Calculated properties

chalcopyrite CuGaTe2 / MACE-MPA-0 (machine-learned potential) / V/N: 28.3 Å³ per atom
hexagonal-diamond Ge / DFT (r2SCAN) / V/N: 22.9 Å³ per atom; vs experiment: Ge (Fd-3m): volume = 22.63 Å³/atom (diffraction)
monoclinic CGe2Si5 (space group No. 6) / GFN1-xTB (tight binding) / V/N: 19.5 Å³ per atom
orthorhombic Al2AsB2N2P (space group No. 25) / PBE+D3(BJ) / V/N: 14.5 Å³ per atom
rhombohedral AsMnO3 (space group No. 160) / DFT (LDA) / V/N: 11.9 Å³ per atom
cubic antiperovskite Ca3GeO (space group No. 221) / DFT-PBEsol / V/N: 20.5 Å³ per atom; vs experiment: volume = 21.14 Å³/atom (diffraction)
tetragonal Cd2SSe (space group No. 123) / PET-OMAD-S (machine-learned potential) / V/N: 21.1 Å³ per atom
cubic Ag-Pt compound Ag3Pt (space group No. 221) / PET-OMat-S (machine-learned potential) / V/N: 17.0 Å³ per atom
monoclinic B12C2Ge (space group No. 8) / DFT-PBEsol / V/N: 8.0 Å³ per atom
hexagonal Hf3P2S3 (space group No. 189) / PET-OMAD-S (machine-learned potential) / V/N: 18.7 Å³ per atom
cubic Hg-Li compound HgLi3 (space group No. 225) / PW91 / V/N: 16.7 Å³ per atom; vs experiment: volume = 17.65 Å³/atom (diffraction)
orthorhombic SbZn (space group No. 61) / DFT (LDA) / V/N: 23.3 Å³ per atom; vs experiment: volume = 24.41 Å³/atom (diffraction)
monoclinic Al5P3Sb2 (space group No. 8) / DFT-PBE / V/N: 24.5 Å³ per atom
Si3GeO8 (space group P1) / DFT-PBEsol (remark: doubtful) / V/N: 17.6 Å³ per atom
tetragonal Ru-Cu-Al compound RuCuAl4 (space group No. 97) / DFT-PBE / V/N: 15.5 Å³ per atom
tetragonal SSeSr2 (space group No. 123) / DFT (LDA) / V/N: 27.4 Å³ per atom
monoclinic PbZrS3 (lead zirconium sulfide) (space group No. 8) / rev-vdW-DF2 / V/N: 24.7 Å³ per atom; vs experiment: PbZrS3 (Pnma): volume = 23.63 Å³/atom (diffraction)
hcp Ru (space group P63/mmc) / MACE-MPA-0 (machine-learned potential) / V/N: 13.9 Å³ per atom; vs experiment: volume = 13.55 Å³/atom (diffraction)
orthorhombic YInAlN3 (yttrium indium aluminum nitride) (space group No. 44) / PET-OMAD-S (machine-learned potential) / V/N: 11.8 Å³ per atom
tetragonal S2SeTeZn4 (space group No. 111) / PBEsol+D3(BJ) / V/N: 22.0 Å³ per atom
monoclinic Sc4In3AlN8 (scandium indium aluminum nitride) (space group No. 8) / DFT-PBEsol / V/N: 11.4 Å³ per atom
bct In / DFT-PBEsol / V/N: 25.6 Å³ per atom; vs experiment: volume = 25.49 Å³/atom (diffraction)
GeBi2Te4 (space group R3m) / rev-vdW-DF2 / V/N: 32.6 Å³ per atom; vs experiment: GeBi2Te4 (R-3m): volume = 29.61 Å³/atom (diffraction)
chalcopyrite GeP2Zn / DFT (LDA) / V/N: 19.2 Å³ per atom; vs experiment: volume = 20.05 Å³/atom (diffraction)